Calculated properties

Ag₄TeSeS₆ [P1, triclinic] by HSE → volume 23.8 Å³/atom
chalcopyrite ZnGeSb₂ by LDA → volume 27.6 Å³/atom
Ag2Nb2SeS5 [Cm] by GGA-PBEsol → volume 18.2 Å³/atom
cubic barium zirconate by HSE → volume 14.7 Å³/atom [expt.: volume 14.73 Å³/atom (diffraction)]
Mo₅WGe₆Si₆ [Amm2, orthorhombic] by r²SCAN+rVV10 → volume 14.1 Å³/atom
CoPSe [Pca21] by MACE-MPA-0 (machine-learned potential) → volume 14.8 Å³/atom
Sr3Ga4 [Immm] by GGA-PBEsol → volume 27.9 Å³/atom
ordered Ta₀.₂Nb₀.₈ [I4/m, tetragonal] by PET-MAD-S 1.6 (machine-learned potential) → volume 18.2 Å³/atom
Cd3HgTe4 [P3m1] by Stillinger-Weber (force field) → volume 33.9 Å³/atom
BaH₂TeO₂F₄ [Pmn2₁, orthorhombic] by r²SCAN → volume 13.6 Å³/atom
WC-type hafnium monosulfide by r²SCAN → volume 17.0 Å³/atom
SrLu₂F₈ [C2/m, monoclinic] by PET-MAD-S 1.6 (machine-learned potential) → volume 12.7 Å³/atom
La₄ZnAl₂ [R-3m, rhombohedral] by PET-OMAD-S (machine-learned potential) → volume 28.6 Å³/atom
Hf2PtSe4S2 [Cm] by r²SCAN+D3(BJ) → volume 23.1 Å³/atom
NbMoAl2 [P4mm] by r²SCAN → volume 16.2 Å³/atom
WMoRu5Ir [Amm2] by r²SCAN → volume 14.1 Å³/atom
Mg2SiGeO6 [C2/m] by GGA-PBEsol → volume 8.7 Å³/atom
MgBePb₂P₄ [I-4, tetragonal] by HSE → volume 23.2 Å³/atom
Ru₄NiAl₄Ge [Cm, monoclinic] by PET-OMat-S (machine-learned potential) → volume 13.3 Å³/atom
strontium uranate [R-3m, rhombohedral] by rMS-RPBEl → volume 14.0 Å³/atom
LiYbCu2P2 [P-3m1] by GGA-PBEsol → volume 14.3 Å³/atom
Ru₆CoRhAl₈ [Cmmm, orthorhombic] by BEEF-vdW → volume 13.4 Å³/atom
Cd₄ZnS₃Se₂ [Cm, monoclinic] by PET-MAD-S 1.6 (machine-learned potential) → volume 25.3 Å³/atom
KCO₂H [Cmcm, orthorhombic] by HSE → volume 14.3 Å³/atom
Ni₃AuSn₆ [C2/m, monoclinic] by PET-OMat-S (machine-learned potential) → volume 20.5 Å³/atom
Sc₄Te₄Se [P-1, triclinic] by GGA-PBEsol → volume 25.0 Å³/atom
Al₃GaGe₄Se₄ [Pm, monoclinic] by rVV10 → volume 25.3 Å³/atom
In₆AlGa₃P₁₀ [C2, monoclinic] by SevenNet-0 (machine-learned potential) → volume 24.0 Å³/atom
Ba₂SrGa [P4/mmm, tetragonal] by PET-OMAD-S (machine-learned potential) → volume 43.2 Å³/atom
CrRh2 [I41/amd] by PET-OMat-S (machine-learned potential) → volume 13.5 Å³/atom
YScPd [Pnma, orthorhombic] by MACE-MPA-0 (machine-learned potential) → volume 23.2 Å³/atom
CdPSe₂S [C2/m, monoclinic] by PET-OMat-S+D3(BJ) (machine-learned potential) → volume 23.7 Å³/atom